DFT results

Within PET-OMAD-S (machine-learned potential), rhombohedral Ga₃In₂P₃As₂ (R3m) is found to have a lowest q = 0 optical phonon frequency ν_opt (minus sign if imaginary) of 35.82 cm^-1, a directionally averaged lattice thermal conductivity κ_L at 300 K of 15.43 W/m-K, a κ_L (⊥ c, 300 K) of 18.22 W/m-K, a phonon thermal conductivity along the c-axis at 300 K of 9.835 W/m-K and an isotropic average of the lattice thermal conductivity tensor at 300 K in the absence of isotopic disorder of 15.61 W/m-K.

rhombohedral Mg₂GaBiO₆ (magnesium gallium bismuth oxide) (R3) (-1.5% biaxial strain in the (10-10) plane) was studied in QSGW, where its theoretical E_gap equals 4.02 eV.

monoclinic ZrTiTe₄ (zirconium titanium telluride) (P2/m) (-2% uniaxial strain along [001]) was studied in HSE03+SOC, where its theoretical E_gap equals 0.00 eV.

monoclinic yttrium niobate (YNbO₄) (P2/c) was studied in evGW0@r2SCAN, where its theoretical E_gap equals 5.46 eV. When YNbO4 (monoclinic fergusonite, C2/c) is measured, the band gap is 4.55 eV (powder, UV-vis diffuse reflectance).

cubic intermetallic CoW (Pm3̄m) was studied in DFT-PBEsol (remark: not the ground state; without LO-TO splitting), where its ω_max(Γ) equals 135 cm^-1.

orthorhombic Hf₂ZrVN₄ (hafnium zirconium vanadium nitride) (Pmmm) (on the lattice of Hf2ZrTiN4) was studied in hybrid DFT (HSE06), where its magnetization M equals 0.29 μB/atom.

β-gallium(III) oxide was studied in PET-OMAD-S (machine-learned potential), where its compression modulus equals 165 GPa. When it is measured, the bulk modulus is 185 GPa (β, Voigt average from measured single-crystal stiffnesses).

K2Te (Fm-3m) (+3% uniaxial strain along [001]) was studied in DFT (LDA), where its V/N equals 41.6 Å^3/atom. In experiments on unstrained K2Te (Fm-3m), the volume is 45.15 Å³/atom (diffraction).

orthorhombic As₂ZrO₅ (Cmc2₁) was studied in DFT-PBEsol (remark: doubtful), where its direction-averaged hole mass m_h (harmonic mean) equals 1.740 m₀.

Within DFT-PBEsol, Ta2CSi (Pmn21) is found to have a lowest q = 0 optical phonon frequency ν_opt (minus sign if imaginary) of 97.46 cm^-1, an electron-phonon coupling constant λ of 0.395 and a mean free path l_e of conduction electrons at 300 K of 5.923 nm.

orthorhombic intermetallic Pt₄AgTiCu₄ (Pmmm) (at 20 GPa) was studied in PET-OMat-S (machine-learned potential), where its V/N equals 13.1 Å^3/atom.

HfTaWMo (Pmmm) (on the lattice of TiTaWMo) was studied in DFT (r2SCAN), where its theoretical E_gap equals 0.00 eV.

Within DFT (LDA), monoclinic CdAg₂GeTe₂Se₂ (C2) (+0.75% biaxial strain in the (100) plane) (remark: doubtful: the gap is so narrow that the bands may be crossed or inverted) is found to have a theoretical E_gap of 0.03 eV.

Within PBEsol+D3, tetragonal InAl₃Sb₄ (indium aluminum antimonide) (I4̄2m) is found to have a theoretical smallest valence-to-conduction band gap at the same k-point of 1.017 eV.

tetragonal AgHg₂InS₄ (silver mercury indium sulfide) (I4̄2m) was studied in hybrid DFT (HSE06), where its ΔH_f equals -0.38 eV/atom.

tetragonal intermetallic MgTaCo₂ (P4/mmm) (-0.8% biaxial strain in the (001) plane) was studied in DFT (r2SCAN), where its lowest q = 0 optical phonon frequency ν_opt (minus sign if imaginary) equals 155.0 cm^-1.

rhombohedral intermetallic InGa₂Al (R3̄m) was studied in DFT (r2SCAN), where its V/N equals 19.7 Å^3/atom.

Within HISS, tetragonal hafnium diantimonide (HfSb₂) (P4/nmm) is found to have an electronic DOS in a window of about ±0.2 eV centered on the Fermi energy of 0.286 states/eV per atom.

orthorhombic Sr₂CuAgF₈ (strontium copper silver fluoride) (Fmmm) was studied in r2SCAN+D3(BJ) (remark: doubtful: it includes the strain energy of another functional's geometry), where its ΔH_f equals -2.93 eV/atom.

tetragonal Au₂Pb₂BiSb (gold lead bismuth antimonide) (P4̄m2) was studied in hybrid DFT (HSE06), where its mixing enthalpy with respect to F4̄3m AuPbSb and F4̄3m AuPbBi equals -0.469 meV/atom.

Within MACE-MPA-0+D3(BJ) (machine-learned potential), orthorhombic SbGaO₃ (Pcca) is found to have a V/N of 13.6 Å^3/atom.

HfMoSi2C4 (P3m1) (+2% biaxial strain in the (0001) plane) was studied in DFT-PBEsol, where its V/N equals 12.5 Å^3/atom.

hexagonal intermetallic Sc₃In (P6₃/mmc) (on the lattice of Ti3In) was studied in hybrid DFT (HSE06) (remark: without LO-TO splitting), where its ω_max(Γ) equals 336 cm^-1.

orthorhombic Al₃BP₄ (Amm2) was studied in DFT (r2SCAN), where its V/N equals 18.3 Å^3/atom.

tetragonal intermetallic NiAu (P4/nmm) (at 6 GPa) was studied in r2SCAN+rVV10, where its magnetization M equals 0.30 μB/atom.

Within hybrid DFT (HSE06), rock-salt ScP (Fm-3m) is found to have an electronic DOS in a window of about ±0.2 eV centered on the Fermi energy of 0.079 states/eV per atom.

tetragonal ZrCs₂Br₅I (I4mm) was studied in SevenNet-l3i5 (machine-learned potential), where its ΔH_f equals -1.70 eV/atom.

Within rMS-RPBEl, tetragonal CsAgC₂ (cesium silver carbide) (P4/mmm) is found to have a conduction-band effective mass of 0.53 m₀.

Within PET-OMAD-S (machine-learned potential), trigonal intermetallic ZrHfMo (P3m1) is found to have a V/N of 19.0 Å^3/atom.

Within DFT (r2SCAN), CaBiS2Br (C2/m) is found to have a ΔH_f of -1.46 eV/atom.

rhombohedral Ca₂Pd₃Si (calcium palladium silicide) (R3̄m) (+2% biaxial strain in the (11-20) plane, other dimensions held) was studied in PET-OMat-S (machine-learned potential), where its lowest q = 0 optical phonon frequency ν_opt (minus sign if imaginary) equals 78.28 cm^-1.

cubic intermetallic Ti₅Pt₃ (Im3̄m) was studied in DFT-PBEsol, where its electronic DOS in a window of about ±0.2 eV centered on the Fermi energy equals 0.921 states/eV per atom, its Voigt–Reuss–Hill shear modulus equals 49.84 GPa, its E_Hill equals 137.4 GPa, its c11 equals 244.5 GPa, its c12 equals 159.9 GPa and its c44 equals 55.59 GPa.